compound; symmetry; case; method; remark; average electronic part of the relative permittivity; mean long-wavelength refractive index; expt.
NaBiTe2; No. 166; -; r2SCAN; -; 11.86; 3.443; -
CaMg3H4As4; P2; -; PBEsol; doubtful; 8.201; 2.864; -
Cu2Ga2SeS3; No. 5; -; PBEsol; doubtful; 9.454; 3.075; -
TlGa3O4Cl4; No. 42; -; r²SCAN+D4; -; 3.727; 1.931; -
Sr6Te2S3Se; No. 5; -; PBEsol; -; 5.473; 2.340; -
K2SrSnTe4; No. 121; -; PBEsol; doubtful; 7.390; 2.719; -
indium antimonate; No. 14; -; PBEsol; doubtful; 4.795; 2.190; -
CaMg2S3; C2/m; -; r2SCAN; -; 4.864; 2.205; -
CsAg2Cl2I; No. 11; -; PBEsol; -; 3.690; 1.921; -
GaBP2; No. 8; -; PBEsol; doubtful; 10.96; 3.310; -
KSnF3; P21/m; -; PBEsol; -; 2.702; 1.644; -
Mg2HgZnTe4; No. 25; -; PBEsol; doubtful; 8.389; 2.896; -
Mg4GeSe5; No. 87; (001)-plane biaxial strain: +1.5%; PBEsol; doubtful: two programs disagree under PBEsol; 11.16; 3.340; -
cadmium indium sulfide; No. 121; sheared by +1.5% between the [001] and [100] axes; PBEsol; doubtful; 6.348; 2.520; "unstrained CdIn2S4 (Fd-3m): refractive index = 2.55; unstrained CdIn2S4 (Fd-3m): electronic permittivity = 6.5"
aluminum monoxycarbide; No. 115; -; PBEsol; doubtful; 5.676; 2.382; Al2CO (hexagonal, P63mc): refractive index = 2.11 (at 589 nm, in the basal plane)
KLu2NbO6; No. 12; -; r²SCAN+D3(BJ); -; 3.924; 1.981; -